Calculations on LuSbO3 (R-3) with MACE-MPA-0 (machine-learned potential) yield a lowest zone-center optical phonon frequency (negative if imaginary) of 105.5 1/cm.

Experiment gives unstrained BPO4 (P3121) a volume of 9.48 Å³/atom (diffraction). Calculations on BPO4 (boron orthophosphate) (#1) (-2% biaxial strain parallel to (001)) with GGA-PBEsol yield a V/N of 9.7 Å^3/atom.

Calculations on WTiSi4 (#38) (uniaxially strained by +1% along [100]) with GGA-PBEsol yield a lattice parameter along the a axis of 3.912 Å, a lattice parameter b of 3.334 Å, a unit-cell edge length c of 12.72 Å, a D_calc of 6.887 g/cm3, a nearest-neighbor distance averaged over all atoms of 2.562 Å and a shortest Ti nearest-neighbour distance of 2.619 Å.

Calculations on RhVCa3O6 (#167) with PBE+U yield a magnetic moment per atom of 0.00 μ_B/atom.

Calculations on InAgCu2 (P-3m1) with GGA-PBEsol (remark: doubtful) yield a density of states within about 0.2 eV of the Fermi energy of 0.295 states/eV per atom.

With WC, we obtain for KAgCl2 (potassium dichloroargentate(I)) (#123) (remark: doubtful: it includes the strain energy of another functional's geometry) an enthalpy of formation of -1.11 eV/atom.

With CHGNet 0.3.0+D3(BJ) (machine-learned potential), we obtain for 4H-zinc(II) sulfide ((0001) biaxial strain, ε∥ = +3%, ε⊥ = 0) an E_strained − E_unstrained of 18.90 meV/atom and a ⟨σ∥⟩ (tension positive) of 4.595 GPa.

Calculations on AlGa5In2N8 (#156) ((0001) biaxial strain, ε∥ = +1.6%, ε⊥ = 0) with GGA-PBE yield a nearest-neighbor distance averaged over all atoms of 1.990 Å, a shortest Al nearest-neighbour distance of 1.891 Å and a distance from Al to its farthest first-shell neighbor of 2.007 Å.

Calculations on NbVMoSi6 (P2) with PET-MAD-S 1.6 (machine-learned potential) (remark: without LO-TO splitting) yield a highest-frequency Γ mode without LO–TO splitting of 433 1/cm.

Experiment gives unstrained ScN (Fm-3m) a volume of 10.94 Å³/atom (diffraction). With SevenNet-l3i5 (machine-learned potential), we obtain for cubic scandium(III) nitride (uniaxially strained by -0.8% along [110]) a V/N of 11.4 Å^3/atom.

When GaAs (F-43m) at ambient pressure is measured, the volume is 22.59 Å³/atom (diffraction). With MS2, we obtain for GaAs (gallium monoarsenide) (under 3 GPa pressure) a V/N of 21.7 Å^3/atom.

With PET-OMat-S (machine-learned potential), we obtain for SbB3P4 (#160) (under 3 GPa pressure) a V/N of 14.4 Å^3/atom.

With mBJ, we obtain for TaSbSe5 (#6) (under 2 GPa pressure) a calculated band gap of 0.00 eV.

With GGA-PBE, we obtain for half-Heusler CoZrSb a V/N of 18.9 Å^3/atom.

Calculations on Mo4S3Se4Te (#156) with GFN1-xTB (tight binding) (remark: doubtful: it relaxed to a cell whose proportions differ from the given one's by over 8%; without LO-TO splitting) yield a highest-frequency Γ mode without LO–TO splitting of 369 1/cm.

With PBE+D3(BJ), we obtain for Ge4S5Se3 (P3m1) (on the lattice of Sn4S5Se3) a nearest-neighbor distance averaged over all atoms of 2.555 Å and a mean distance between the germanium site and the 6 closest atoms of 2.558 Å.

Calculations on SnZnO2 (#99) with MACE-MPA-0+D3(BJ) (machine-learned potential) yield an elastic constant C11 of 101.3 GPa, an elastic constant C12 of 63.87 GPa, an elastic constant C13 of 6.48 GPa, an elastic constant C33 of 17.74 GPa and an elastic constant C44 of -1.98 GPa.

Calculations on InAuCs2Br6 (#225) (under 1.5 GPa pressure) with GGA-PBEsol yield a V/N of 31.2 Å^3/atom.

Calculations on ZnSiN2 (zinc silicon nitride) (#160) with GGA-PBE yield an incompressibility of 168 GPa.

With rev-vdW-DF2, we obtain for ScBN2 (#160) an enthalpy of formation of -0.83 eV/atom.

Calculations on MoTiCSi (#160) with PET-OMat-S (machine-learned potential) yield a V/N of 13.0 Å^3/atom.

With GGA-PBE, we obtain for TaNbN2 (Pmmn) (remark: doubtful: it includes the strain energy of another functional's geometry) a total energy with respect to the Pmma-ordered phase of -1.396 meV/atom.

Calculations on Ni9Pt2Pd (#123) with WC yield a calculated band gap of 0.00 eV.

With GGA-PBEsol, we obtain for vacancy-ordered double perovskite cesium hexachlorotellurate(IV) (#225) (+1% biaxial strain parallel to (001)) a lowest zone-center optical phonon frequency (negative if imaginary) of 39.20 1/cm, a direction-averaged optical dielectric constant of 3.362, a directionally averaged long-wavelength refractive index of 1.834 and a refractive index difference ne − no of 0.001.

With GGA-PBEsol, we obtain for M'-yttrium orthotantalate (#13) (uniaxially strained by -1% along [001]) an E_strained − E_unstrained of 1.003 meV/atom and a uniaxial normal stress (compression negative) of -2.393 GPa.

Calculations on Sn4Cu3Au4Pd (#12) (uniaxially strained by -2.4% along [001]) with r2SCAN+SOC yield a calculated band gap of 0.00 eV.

Calculations on YGa2InN4 (I-4m2) with GGA-PBEsol (remark: doubtful: the gap is so narrow that the bands may be inverted) yield a hole effective mass mh* harmonically averaged over directions of 0.152 mₑ.

With GGA-PBEsol, we obtain for OsCrO6 (#127) (-1% biaxial strain parallel to (001)) a density of states within about 0.4 eV of the Fermi energy of 0.446 states/eV per atom, an E_strained − E_unstrained of 2.301 meV/atom and a ⟨σ∥⟩ (tension positive) of -2.719 GPa.

Calculations on SnGeSi2O8 (Cmmm) with HSE06@PBE yield a calculated band gap of 4.46 eV.

With GGA-PBE, we obtain for NbTaLi2O6 (#146) (+1% biaxial strain parallel to (0001)) a V/N of 11.0 Å^3/atom.

Calculations on Pb2AlPtLa2 (#44) with GGA-PBE yield a lowest zone-center optical phonon frequency (negative if imaginary) of -62.45 1/cm.

In experiments on unstrained WS2 (3R, R3m), the smallest direct gap is 2.06 eV (77 K, A exciton transition energy, exciton binding not added). With LDA, we obtain for 3R-tungsten(IV) sulfide (+3.6% [1-100]/[0001] shear strain) a calculated Eg^dir of 1.957 eV.